Benchmark for RbCuHfSe3 (Cmcm)

Band gap
- calculated, HSE06: 1.16 eV
- calculated, PBE: 0.38 eV
- calculated, r²SCAN: 0.63 eV
- measured: 1.2 eV (powder, diffuse reflectance)